Computed values

## Mg2HgBN3 (space group P6_3/mmc)
PET-OMat-S (machine-learned potential) results
average volume per atom: 14.4 A^3/atom

## Y2ScPt6Pd3 (space group C2/m)
r2SCAN results
remark: without LO-TO splitting
highest-frequency Γ mode without LO–TO splitting: 218 cm-1

## AlInGa2P3As (space group Cm)
HISS results
calculated smallest valence-to-conduction band gap at the same k-point: 2.426 eV

## MgLu3O (space group Pm-3m), +3% biaxial strain in the (111) plane, other dimensions held
r2SCAN results
remark: without LO-TO splitting
highest-frequency Γ mode without LO–TO splitting: 316 cm-1

## Mg2Cd4S3Se3 (space group P3m1), at 3 GPa
r2SCAN results
unit-cell parameter a: 4.138 angstrom
unit-cell parameter c: 20.19 angstrom
volumetric mass density: 4.612 g/cm3
nearest-neighbor distance averaged over all atoms: 2.503 angstrom
d_min(Mg–first shell): 2.414 angstrom
largest Mg–ligand distance in the first coordination shell: 2.536 angstrom

## wurtzite zinc telluride (space group P6_3mc), +0.75% biaxial strain in the (10-10) plane
PBEsol results
min. optical phonon freq. at Γ (imag. as negative): 40.36 cm-1
average lattice thermal conductivity at 300 K: 16.69 W/m·K
lattice thermal conductivity κ⊥ (normal to c) at 300 K: 16.60 W/m·K
phonon thermal conductivity along the c-axis at 300 K: 16.87 W/m·K
isotopically pure lattice thermal conductivity κ_pure at 300 K, averaged over x, y and z: 17.26 W/m·K
experiment: unstrained ZnTe (F-43m): thermal conductivity 0.18 W/(cm K) (300 K, lattice part), thermal conductivity 18 W/(m K) (300 K)

## Y2AgSn (space group P4/mmm)
HSE06 results
electronic density of states near the Fermi level (within about 0.2 eV): 0.760 states/eV per atom
average vF: 3.310 10⁵ m/s
Voigt–Reuss–Hill shear modulus: 30.92 GPa
Hill-averaged Young's modulus: 80.31 GPa
elastic stiffness constant C11: 105.6 GPa
elastic stiffness constant C12: 37.21 GPa

## SrPb2Te3 (space group P-3m1)
SCAN+rVV10 results
harmonic average of the effective mass of holes over crystal directions: 0.239 m0